Computed values

rhombohedral Sb was studied in DFT-PBEsol, where its melting point equals 755.7 K. As measured, Sb (R-3m) has a melting point of 904 K (CRC Handbook value).

Within DFT-r2SCAN, rock-salt CaS (at 1 GPa) is found to have a melting point of 2969 K. As measured, CaS (Fm-3m) at ambient pressure has a melting point of 2673 K.